* tetragonal CoAu5 in P4/mmm, under biaxial strain of +1.5% in the (001) plane: MACE-MPA-0 (machine-learned potential) average volume per atom 17.1 Å³ per atom
* CsCl-type iron monosilicide, under biaxial strain of +1.5% in the (111) plane: hybrid DFT (HSE06) average volume per atom 10.1 Å³ per atom
* Li2NbF6 in P-31m: DFT (PBEsol) average volume per atom 10.8 Å³ per atom; vs experiment: volume 10.95 Å³/atom (diffraction)
* tetragonal ScAuPb5 in P4/mmm: DFT (PBEsol) average volume per atom 27.4 Å³ per atom